KAgO (I4/mmm): calculated and measured properties

Lattice constant a. Calculations give 9.992 Å with PBE, 9.843 Å with r2SCAN and 9.755 Å with PBEsol. Experiment gives 9.925 Å.

Lattice constant c. Calculations give 5.554 Å with PBE, 5.441 Å with PBEsol and 5.45 Å with r2SCAN. Experiment gives 5.458 Å (diffraction).

Volume. Calculations give 23.04 Å³/atom with PET-OMat-S (machine-learned potential), 21.6 Å³/atom with PET-OMAD-S (machine-learned potential), 21.96 Å³/atom with r2SCAN, 21.42 Å³/atom with r2SCAN+rVV10, 21.54 Å³/atom with r2SCAN+D3(BJ)-ATM+SOC, 23.07 Å³/atom with PBE, 21.62 Å³/atom with PBEsol, 21.96 Å³/atom with r2SCAN+U, 23.18 Å³/atom with SevenNet-0 (machine-learned potential), 20.38 Å³/atom with LDA, 22 Å³/atom with PET-MAD-S 1.6 (machine-learned potential), 22.36 Å³/atom with PBE+D4, 22.59 Å³/atom with HSE06 and 21.93 Å³/atom with r2SCANh. Measurements give 22.40 Å³/atom (diffraction).